Measurements on SnSe2 (P-3m1) find a smallest direct gap of 1.62 eV (optical measurement).
Q: What does BEEF-vdW give for 1T-SnSe2?
A: The calculated minimum direct band gap is 1.10 eV.

Q: What does r²SCAN give for TlBiTe2 (R-3m)?
A: The ΔH_f is -0.36 eV/atom.

Measurements on As2O5 (P212121) find a formation enthalpy of -221.1 kcal/mol (298 K).
Task: estimate the BLYP result for orthorhombic As2O5.
Answer: ΔH_f -0.96 eV/atom

Q: What does HSE06+D3 give for tetragonal BaO2?
A: The optical permittivity ε_opt is 3.27.

Experimentally, CuAs2O4 (P42/mbc) has a = 8.55 Å (trippkeite).
Q: What does rev-vdW-DF2 give for trippkeite CuAs2O4?
A: The cell length a is 8.693 Å and the cell parameter along the c axis is 5.601 Å.

Experiment gives La3CuGeSe7 (P63) a volume of 25.46 Å³/atom (diffraction).
Task: estimate the PBEsol result for La3CuGeSe7 (P63).
Answer: volume per atom 24.8 Å3/atom

Measurements on ThOS (P4/nmm) find an optical gap of 2.22 eV (at an unstated temperature, by optical absorption, on a single crystal).
Q: What does HSE06 give for ThOS (P4/nmm)?
A: The calculated minimum direct band gap is 1.99 eV.

Task: estimate the r²SCAN0 result for Sr(OH)2 (Pnma).
Answer: calculated energy gap 7.04 eV

When CuInSe2 (I-42d) is measured, a = 5.782 Å (chalcopyrite).
Q: What does PBEsol give for chalcopyrite CuInSe2 (I-42d)?
A: The cell length a is 5.766 Å and the cell parameter along the c axis is 11.599 Å.

Task: estimate the HSE06 result for Heusler Pd2HfIn.
Answer: net magnetization 0.07 μB/atom

As measured, Pt2Al3 (P-3m1) has a = 4.209 Å (hexagonal).
Task: estimate the revTPSS result for Pt2Al3 (P-3m1).
Answer: cell length a 4.207 Å and cell parameter along the c axis 5.181 Å

Q: What does optB88-vdW give for Cr2SiO4 (Fddd) (remark: in its own antiferromagnetic order)?
A: The net magnetization is 0.00 μB/atom.

As measured, LuB2 (P6/mmm) has a volume of 11.26 Å³/atom (diffraction).
Q: What does revPBE+D3 give for AlB2-type LuB2 (P6/mmm)?
A: The volume per atom is 10.8 Å3/atom.

Task: estimate the BEEF-vdW result for Zr3Al (Pm-3m).
Answer: bulk elastic modulus 101 GPa

Task: estimate the OFR2 result for rocksalt VN.
Answer: net magnetization 0.00 μB/atom

Q: What does PBE+D3 give for BaTm2CuO5 (Pnma) (remark: of the electrons alone, at long wavelengths)?
A: The refractive index n is 2.54 and the optical anisotropy Δn is 0.545.